Calculated properties

B20 rhenium monosilicide; HSEsol; formation energy: -0.41 eV per atom; vs experiment: formation enthalpy -42.6 kJ/mol (298 K)
m-hafnium(IV) oxide; optB88-vdW; volume: 11.7 Å³ per atom; vs experiment: volume 11.53 Å³/atom (diffraction)
ulexite (NaCaB5O6(OH)6·5H2O); B3LYP; volume: 8.8 Å³ per atom; vs experiment: volume 8.61 Å³/atom (diffraction)
zincochromite (zinc chromite); PBE+D3 (remark: without LO-TO splitting); highest zone-center phonon: 662 cm⁻¹; vs experiment: highest zone-centre phonon 688 cm⁻¹ (cubic spinel, single crystal, 300 K, Raman scattering)
orthorhombic CsDyZnTe3 (No. 63); r²SCAN+rVV10 (remark: 4f levels left out); computed least direct gap: 1.69 eV; vs experiment: band gap 2.12 eV (approximate value)
RbFeMo2O8 (P-3m1); DFT-PBE (remark: the highest polar mode's); TO phonon at Γ: 926 cm⁻¹
tetragonal BaNd2CuO5 (No. 127); r²SCANh; lattice constant a: 6.708 Å; lattice constant c: 5.814 Å; vs experiment: a = 6.695, c = 5.819 Å (diffraction)
red bronze KMo3O9 (No. 12), after r2SCAN+U structural relaxation; PBE0; computed least direct gap: 1.66 eV
fcc metallic silver; HSEsol; Debye temperature: 229 K; vs experiment: Debye temperature 214 K (from elastic constants)
zinc-blende indium monoarsenide; optB88-vdW; elastic constant C33: 70.9 GPa; elastic constant C44: 33.1 GPa; elastic constant C66: 33.1 GPa; vs experiment: C44 39.6 GPa (single crystal, 298 K, adiabatic)
Magnéli phase tetratitanium heptaoxide; vdW-DF3-opt2; lattice constant a: 5.579 Å; lattice constant b: 6.888 Å; lattice constant c: 7.118 Å; cell angle α: 64.21 degrees; cell angle β: 71.31 degrees; cell angle γ: 75.32 degrees; vs experiment: a = 5.593 Å (X-ray diffraction, on the paper's own axes)
C14 ScFe2 (P63/mmc); r²SCAN0; magnetic moment: 1.35 μB per atom; vs experiment: net moment 0.967 μB/atom (at 4.2 K, by magnetometry)